- ErGa in Cmcm: r2SCAN meta-GGA mean atomic volume 23 Å³/atom
- K2MgSnTe4 in I-42m: DFT (PBEsol) mean atomic volume 33 Å³/atom
- V2Al3 in P4_132: PET-OMat-S (machine-learned potential) mean atomic volume 15 Å³/atom
- Pt2Se3Te in P1: r2SCAN+D3(BJ) mean atomic volume 22 Å³/atom
- Mg2Si in Pnma: DFT (PBEsol) mean atomic volume 19 Å³/atom; vs lab value: Mg2Si (Fm-3m): volume 21.34 Å³/atom (diffraction)
- ZrIrSi in Pnma: DFT (PBEsol) mean atomic volume 16 Å³/atom
- CsBrF in I4/mmm: r2SCAN meta-GGA mean atomic volume 31 Å³/atom
- Mg2Cd2ZnS3Se2 in Cm: r2SCAN meta-GGA mean atomic volume 24 Å³/atom
- CuInTeS in Cc: r2SCAN meta-GGA mean atomic volume 25 Å³/atom
- LuPO4 in P4/nbm: WC mean atomic volume 10 Å³/atom; vs lab value: LuPO4 (I41/amd): volume 11.44 Å³/atom (298 K, diffraction)
- LT-TiPtGe: r2SCAN+rVV10 mean atomic volume 17 Å³/atom
- IrBiSe in P21/c: PET-MAD-S 1.6 (machine-learned potential) mean atomic volume 22 Å³/atom
- Cd5STe2Se2 in Cm: PET-MAD-S 1.6 (machine-learned potential) mean atomic volume 25 Å³/atom
- Mg2Rh3In in Cmmm: r2SCAN meta-GGA mean atomic volume 15 Å³/atom
- MnRh2Al3 in P4/mmm: PET-OMat-S (machine-learned potential) mean atomic volume 13 Å³/atom
- α-elemental tin in Fd-3m: SCAN+rVV10 mean atomic volume 35 Å³/atom; vs lab value: volume 34.19 Å³/atom (diffraction)
- In2ScAgPd2 in I4mm: MACE-MPA-0 (machine-learned potential) mean atomic volume 19 Å³/atom
- MgBe2Te3 in Cc: r2SCAN meta-GGA mean atomic volume 26 Å³/atom
- Ca2ZnNBi in P2_1/m: r2SCAN meta-GGA mean atomic volume 23 Å³/atom
- SnSi2GeSe8 in C2: HSE06 hybrid DFT mean atomic volume 29 Å³/atom
- W3Se4STe in P1: HSE06+D3 mean atomic volume 21 Å³/atom
- NbV3O10 in P1: r2SCAN meta-GGA mean atomic volume 13 Å³/atom
- BaGeP2 in I-42d: r2SCAN meta-GGA mean atomic volume 26 Å³/atom
- half-Heusler MgPdSb in F-43m: SevenNet-l3i5 (machine-learned potential) mean atomic volume 21 Å³/atom